Computed values

Task: estimate the PBE+D3 result for CuAu3 (space group Pm-3m).
Answer: average vF 9.097 10⁵ m/s

Q: What does MACE-MPA-0 (machine-learned potential) give for cubic Pb₃SnCs₄Cl₁₂ (space group Im3̄m)?
A: The θD from elastic constants is 164.0 K.

Q: What does PET-MAD-S 1.6+D3(BJ) (machine-learned potential) give for a 2D slab of hexagonal InS (space group P6̄m2) (2-layer stack)?
A: The cleaving energy is 0.31 J/m².

Q: What does PBE+D3(BJ) give for a bismuth substitutional on tungsten (Bi_W) (site 2 of 4) in trigonal W₄S₇Te (space group P3m1) (25% Bi substitution)?
A: The calculated gap between the highest occupied and lowest unoccupied levels is 0.000 eV.

Q: What does DFT-PBEsol give for a neutral In vacancy in Sc3InN4 (space group R-3m) (32-atom cell) (remark: doubtful)?
A: The cell spin magnetic moment is 0.272 Bohr magnetons and the largest on-site spin moment is 0.022 Bohr magnetons.

Q: What does DFT (LDA) give for monoclinic Sb₄Se₃Te₃ (space group Pm)?
A: The hole conductivity effective mass (directional harmonic mean) is 0.603 m0.

Task: estimate the DFT (r2SCAN) result for a (010)-oriented surface of orthorhombic TiHfO₄ (space group P2₁2₁2) (film thickness 10.1 Å).
Answer: conduction band minimum below the vacuum level 3.81 eV

Task: estimate the DFT-PBE result for a (001)-oriented surface of tetragonal Cu₂Co (space group I4/mmm) (film thickness 5.5 Å) (remark: doubtful: it includes the strain energy of another functional's geometry).
Answer: γ_surf 1.53 J/m²

Q: What does DFT-PBEsol give for a (101̄0)-oriented surface of hexagonal diamond Si (space group P6₃/mmc) (hydrogen-terminated film, 16.7 Å thick)?
A: The ionization energy is 4.43 eV.

Q: What does hybrid DFT (HSE06) give for the (001) surface of rock-salt CaTe (space group Fm-3m) (9.4 Å film)?
A: The ionization energy is 5.10 eV.

Task: estimate the DFT-PBEsol result for trigonal Ta₆CN₂ (space group P312) (remark: doubtful: it includes the strain energy of another functional's geometry).
Answer: ΔE_mix vs. P3̄1m Ta₂N and P3̄1m Ta₂C -30.12 meV atom⁻¹

Task: estimate the PW91 result for a neutral O interstitial in Pd (space group Fm-3m) (27-atom cell) (remark: doubtful).
Answer: mean density of states in a window of roughly ±0.4 eV centred on EF 1.527 states/eV per atom

Task: estimate the revPBE result for a (001)-oriented surface of tetragonal CuHfGe (space group I4/mmm) (film thickness 13.3 Å).
Answer: electron work function 2.99 eV

Q: What does PBE+D3(BJ) give for a sheet of Sb2Te3 (space group R-3m) (1 layer)?
A: The ionization energy is 4.89 eV.

Task: estimate the DFT-PBE result for a tin substitutional on tungsten (Sn_W) in orthorhombic WVN₂ (space group Pmm2) (12.5% Sn substitution) (remark: doubtful: the average over energy may be far from the value at the Fermi level itself, and can even change the other way).
Answer: mean density of states in a window of roughly ±0.4 eV centred on EF 0.420 states/eV per atom

Task: estimate the optB86b-vdW result for monoclinic SnPb₂SiCl₁₂ (space group C2).
Answer: electron effective mass 1.51 m0

Q: What does DFT-PBEsol give for a neutral Sn-on-S antisite in Sn3SSe2 (space group P-3m1) (24-atom cell, from the pure elements) (remark: doubtful)?
A: The formation enthalpy is 1.89 eV.

Task: estimate the DFT-PBE result for a neutral carbon-site vacancy (V_C) (site 2 of 6) in trigonal TiSiC₂ (space group P3m1) (relative to the pure elements, supercell of 36 atoms) (remark: doubtful: it includes the strain energy of another functional's geometry).
Answer: formation enthalpy 1.01 eV

Task: estimate the DFT-PBEsol result for Y3Sc3FeP2 (space group Amm2).
Answer: mean density of states in a window of roughly ±0.4 eV centred on EF 1.006 states/eV per atom

Q: What does MACE-MPA-0 (machine-learned potential) give for a (001)-oriented surface of tetragonal Y₂O₃ (space group P4̄2₁c) (film thickness 11.7 Å)?
A: The γ_surf is 1.29 J/m².
Experimentally, Y2O3 (cubic, Ia-3) has a mean surface energy of 1.66 J/m² (surface enthalpy).

Task: estimate the PBE+D3 result for a gallium substitutional on silicon (Ga_Si) (site 2 of 2) in 4H-SiC (1 in every 16 substituted).
Answer: calculated maximum bandgap in the neighbourhood of the Fermi energy 1.989 eV and calculated gap between the highest occupied and lowest unoccupied levels 0.000 eV
In experiments on undoped SiC (4H, P63mc), the band gap is 3.2 eV (298 K).

Task: estimate the DFT-PBE result for a (010)-oriented surface of monoclinic Al₂Ni₃Sb₂ (space group Cm) (film thickness 5.9 Å).
Answer: mean density of states in a window of roughly ±0.2 eV centred on EF 0.585 states/eV per atom

Task: estimate the DFT-PBE result for hexagonal LiO (space group P6₃/mmc).
Answer: calculated energy band gap 2.04 eV
Experimentally, it has an optical gap of 3.0 eV (powder, 295 K, UV/Vis diffuse reflectance).

Task: estimate the DFT (r2SCAN) result for a 2D slab of WSTe (remark: doubtful).
Answer: conduction band minimum below the vacuum level 4.60 eV

Q: What does DFT-PBE give for a sheet of WMoO6 (space group Amm2) (1 layer) (remark: doubtful)?
A: The ionization energy is 8.72 eV.

Task: estimate the DFT-PBEsol result for a neutral carbon-site vacancy (V_C) (site 1 of 3) in rhombohedral Ti₈C₅ (space group R3̄m) (26-atom host supercell).
Answer: average outward displacement of the defect's nearest neighbors 0.056 Å and largest displacement magnitude among host-lattice atoms 0.059 Å

Task: estimate the DFT (LDA) result for the (11-20) surface of ScAlO3 (space group R3c) (10.1 Å film).
Answer: ionization energy 6.95 eV

Q: What does DFT (r2SCAN) give for a phosphorus substitutional on silicon (P_Si) (site 5 of 6) in rhombohedral NbSi₆C₇ (space group R3m) (4.17% P substitution)?
A: The lattice parameter along the a axis is 3.106 Å, the c is 54.60 Å, the avg. dopant–NN distance (4 neighbors) is 1.830 Å and the relative change in mean atomic volume is -0.286 %.

Q: What does SevenNet-0 (machine-learned potential) give for orthorhombic Tl₂Ag₂AsCl (space group Pmn2₁)?
A: The Hill shear modulus is 5.12 GPa, the E_Hill is 14.33 GPa, the Voigt-Reuss-Hill Poisson ratio ν_VRH is 0.401, the polycrystalline longitudinal elastic wave velocity vl is 2.087 km s⁻¹, the transverse acoustic velocity vT in polycrystalline form is 0.848 km s⁻¹ and the θD from elastic constants is 93.48 K.

Task: estimate the HSE06@PBE result for a (112̄0)-oriented surface of trigonal AlInSb₂ (space group P3m1) (film thickness 4.5 Å).
Answer: calculated direct band gap 1.987 eV

Q: What does PBE+D3(BJ) give for a (112̄0)-oriented surface of hexagonal Bi₂AuAgSr₂ (space group P6̄m2) (film thickness 9.8 Å)?
A: The conduction band minimum below the vacuum level is 3.54 eV.

Task: estimate the DFT (LDA) result for the (11-20) surface of HgZn4Se3Te2 (space group R3m) (8.3 Å film).
Answer: conduction band minimum below the vacuum level 4.01 eV